DFT results

tetragonal LiMnCrF6 [P4_2nm], element: Mn / r2SCAN+U+V / average U value from linear response theory with r²SCAN: 5.06 eV / average intersite interaction V with the ligands from r2SCAN linear-response theory: 1.21 eV
BaMgTe2 [I4/mcm] / HSE06 / computed bandgap energy: 1.97 eV
Y3Co7Ni2 [R3m] / r²SCAN / atomic volume: 14.5 Å3/atom
Cs13Fe2O5 [P2] / r²SCAN / density ρ: 2.60 g/cc / signed distance to the hull of all other phases (positive above): 34 meV/atom / cohesive energy per atom: 2.50 eV atom⁻¹ / electronic density of states at the Fermi level N(E_F): 0.30 per eV per atom
tetragonal V2MnB2 [P4/mbm] / r²SCAN / density ρ: 6.43 g/cc / signed distance to the hull of all other phases (positive above): 47 meV/atom / cohesive energy per atom: 5.68 eV atom⁻¹ / electronic density of states at the Fermi level N(E_F): 0.57 per eV per atom
tetragonal Ti5Te4 [I4/m] / PBE / atomic volume: 21.7 Å3/atom [experimental value: volume = 21.65 Å³/atom (diffraction)]
tetragonal TiNb2Zn [P4_2/mmc] / r²SCAN / atomic volume: 16.7 Å3/atom
hexagonal YbMgGa [P-62m] / r²SCAN / density ρ: 6.46 g/cc / signed distance to the hull of all other phases (positive above): -54 meV/atom / cohesive energy per atom: 2.65 eV atom⁻¹ / electronic density of states at the Fermi level N(E_F): 1.09 per eV per atom